Calculated properties

[r2SCAN+rVV10] Ba2P2Se6 (P21/c): volume = 28.6 Å³ per atom; vs measured: volume 28.68 Å³/atom (diffraction)
[r2SCAN+U] orthorhombic Li₅CrCl₈ (Cmmm): volume = 19.0 Å³ per atom
[DFT (r2SCAN)] Ba4Bi3O10 (I4/mmm): volume = 17.4 Å³ per atom
[DFT (r2SCAN)] cubic Mn₂CoAl (F4̄3m): volume = 12.4 Å³ per atom
[r2SCAN+rVV10] trigonal Cd₃PCl₃ (P3̄m1): volume = 25.6 Å³ per atom; vs measured: volume 25.71 Å³/atom (diffraction)
[DFT (r2SCAN)] monoclinic ScSnF₇ (P2₁): volume = 13.2 Å³ per atom
[DFT (r2SCAN)] monoclinic CuCd₂GaS₄ (Cm): volume = 21.9 Å³ per atom
[DFT (r2SCAN)] ε-Ti₂N (P4₂/mnm): volume = 12.3 Å³ per atom; vs measured: volume 12.37 Å³/atom (diffraction)
[r2SCAN+U] trigonal CaZnCoF₆ (P3̄1c): volume = 13.0 Å³ per atom
[DFT (r2SCAN)] LiBiPd2O4 (P4/nmm): volume = 13.0 Å³ per atom; vs measured: volume 13.00 Å³/atom (diffraction)
[DFT (r2SCAN)] tetragonal CaSeO₄ (I4₁/a): volume = 12.4 Å³ per atom
[DFT (r2SCAN)] orthorhombic TaO₂F (Imma): volume = 15.2 Å³ per atom
[r2SCAN+U] monoclinic MgFeSi₂O₆ (C2/c): volume = 11.1 Å³ per atom
[DFT (r2SCAN)] rhombohedral Zn₃GaB₆PO₁₂ (R3m): volume = 9.6 Å³ per atom
[r2SCAN+rVV10] monoclinic ordered GeTe₀.₇₅S₀.₂₅ (P2/c): volume = 25.7 Å³ per atom
[r2SCAN+rVV10] Ba4Se3S (R-3m): volume = 35.2 Å³ per atom
[r2SCAN+U] tetragonal ErCrO₄ (I4₁22): volume = 12.8 Å³ per atom; vs measured: ErCrO4 (I41/amd): volume 12.89 Å³/atom (diffraction)
[DFT (r2SCAN)] orthorhombic CuHg₂InS₄ (Pmn2₁): volume = 23.5 Å³ per atom
[r2SCAN+rVV10] monoclinic Cu₂HgSnTeSe₃ (Cm): volume = 25.6 Å³ per atom
[DFT (r2SCAN)] CaBi2O5 (Cmcm): volume = 17.0 Å³ per atom
[DFT (r2SCAN)] SrAlSiH (P3m1): volume = 19.1 Å³ per atom
[DFT (r2SCAN)] alpha-Pb3V2O8 (C2): volume = 15.3 Å³ per atom; vs measured: Pb3V2O8 (R-3m): volume 16.27 Å³/atom (diffraction)
[DFT (r2SCAN)] LiInSi₂O₆ clinopyroxene: volume = 11.3 Å³ per atom; vs measured: volume 11.19 Å³/atom (diffraction)
[DFT (r2SCAN)] Sr2NbN3 (C2/c): volume = 17.7 Å³ per atom
[r2SCAN+rVV10] monoclinic SrCa₅Te₆ (C2/m): volume = 32.8 Å³ per atom
[DFT (r2SCAN)] LaLuO3 (R-3c): volume = 14.7 Å³ per atom
[r2SCAN+U] monoclinic NaCo(SO₄)F·2H₂O (P2₁/m): volume = 9.7 Å³ per atom; vs measured: volume 9.90 Å³/atom (298 K, diffraction)
[DFT (r2SCAN)] tetragonal Ag₂BeSnS₄ (I4̄2m): volume = 21.1 Å³ per atom
[r2SCAN+rVV10] monoclinic HgGeSe (P2₁/m): volume = 24.3 Å³ per atom
[DFT (r2SCAN)] rhombohedral Ba₃In(BO₃)₃ (R3̄): volume = 13.8 Å³ per atom
[DFT (r2SCAN)] cubic Mg₆ZrO₈ (Fm3̄m): volume = 10.5 Å³ per atom
[DFT (r2SCAN)] KGdPdO3 (C2/m): volume = 15.1 Å³ per atom; vs measured: volume 15.04 Å³/atom (294 K, diffraction)